We ran r2SCAN meta-GGA on HfTa2MoC4 (R-3m) and found that its bulk modulus is 315 GPa.

When GaMoTa₉Mg (P3c1) is calculated with r2SCAN meta-GGA, the magnetization M is 0.00 Bohr magnetons per atom.

We ran r2SCAN meta-GGA on RhFe₂Na₃As₃ (Pmmn) and found that its maximum local magnetic moment is 2.90 μ_B, its μ0M is 0.00 T, its spin polarization ratio at the Fermi energy (absolute value) is 0.00 % and its energy of the lowest non-ferromagnetic order relative to the ferromagnetic state is -186 meV per magnetic atom.

When Mg₅LaSb₉Se₉S₁₁ (Cm) is calculated with r2SCAN meta-GGA, the formation energy is -0.80 eV atom⁻¹.

We ran r2SCAN meta-GGA on Re₃TaTi₂ (Cmmm) and found that its magnetization M is 0.00 Bohr magnetons per atom.

When chalcopyrite In₀.₅Ga₀.₅P (I4̄2d) (temperature: 300) is calculated with r2SCAN+rVV10, the lattice thermal conductivity along [001] at 300 K obtained by solving the BTE with r2SCAN force constants is 37.66 W/(m K).

We ran r2SCAN+rVV10 on NbTiCa₂O₆ (P2₁/c) and found that its bulk modulus is 187 GPa.

We ran HSE06 hybrid DFT on Ba₂PN₃ (Cmce) and found that its computed minimum vertical gap between the valence and conduction bands is 2.49 eV.

When Mo₄ZrGe₃ (I4/mcm) is calculated with r2SCAN meta-GGA, the volume per atom is 16.0 A^3/atom.

When HgAs2 (P43212) is calculated with r2SCAN meta-GGA, the bulk modulus is 23 GPa.

When Ta₃Ti₂ (R3̄m) is calculated with r2SCAN+rVV10, the elastic shear modulus is 44 GPa and the E-modulus is 121 GPa.

When Sc₆C₂O₂N (P3̄m1) is calculated with r2SCAN meta-GGA, the formation energy is -1.94 eV atom⁻¹.

When La5Bi2O6 (I4/mmm) is calculated with r2SCAN meta-GGA, the crystal density is 6.75 g/cm^3, the decomposition energy (negative if stable) is 67 meV per atom, the E_coh is 6.21 eV atom⁻¹ and the DOS at the Fermi level is 0.11 per eV per atom.

When α-PbO2-type iridium dioxide is calculated with DFT (PBEsol), the volume per atom is 10.4 A^3/atom. In experiments on IrO2 (P42/mnm), the volume is 10.68 Å³/atom (diffraction).

We ran r2SCAN meta-GGA on V₂LaSr₂O₇ (I4/mmm) and found that its maximum local magnetic moment is 1.10 μ_B, its μ0M is 0.00 T, its spin polarization ratio at the Fermi energy (absolute value) is 0.00 % and its energy of the lowest non-ferromagnetic order relative to the ferromagnetic state is -19 meV per magnetic atom.

When the pyrite-type cadmium peroxide(100) surface is calculated with DFT (PBEsol), the E_surf is 0.60 J/m².

We ran AMSET without the carriers' screening of phonons (r2SCAN's bands fitted to HSE06's, with spin-orbit coupling) on Rh₂ZnSe₄ (Fd3̄m) (temperature: 600, bands: hse06, carriers: electrons, doping: 19) and found that its AMSET electron drift mobility at T = 600 K is 260 cm²/Vs, its electron drift mobility along the second-best axis at T = 600 K from AMSET is 260 cm²/Vs, its Fröhlich scattering fraction for electrons in the impurity-free crystal at 600 K is 86 %, its 1/τ_POP (electrons, pure crystal, 600 K) is 12.3 per ps, its AMSET carrier mobility at an n-type doping level of 10¹⁹ cm⁻³ and T = 600 K is 158 cm²/Vs and its electrical conductivity at an electron concentration of 10¹⁹ cm⁻³ and 600 K (AMSET) is 253 S/cm.

When AgSr₃HBrF₃ (Imm2) is calculated with r2SCAN meta-GGA, the minimum energy spacing between the highest and second-highest valence bands near the band edge is 2.81 eV and the energy separation between the VBM and the opposite-spin valence band edge is 0.00 eV.

We ran r2SCAN+U on 2H delafossite copper(I) aluminate and found that its crystal density is 5.12 g/cm^3 and its decomposition energy (negative if stable) is -43 meV per atom. When CuAlO2 (rhombohedral, R-3m) is measured, the density is 5.104 g/cm³ (X-ray).

We ran r2SCAN meta-GGA on the (010) surface of ScGaS3 (Cc) and found that its E_surf is 0.43 J/m².

We ran r2SCAN+U+rVV10 on SnMoO2F6 (Amm2) and found that its crystal density is 4.78 g/cm^3 and its decomposition energy (negative if stable) is -3 meV per atom.

We ran BSE on r2SCAN on nitrogen(III) fluoride (P6₃mc) and found that its fluorine K-edge XANES linear dichroic signal is 2.84 Mb and its BSE core-exciton binding energy of the first F K-edge peak is 8.5 eV.

When SnCaTe₂ (P4/mmm) is calculated with r2SCAN+rVV10, the bulk modulus is 44 GPa.

We ran HSE06 hybrid DFT on silver indium molybdate (P2/c) and found that its volume per atom is 12.6 A^3/atom.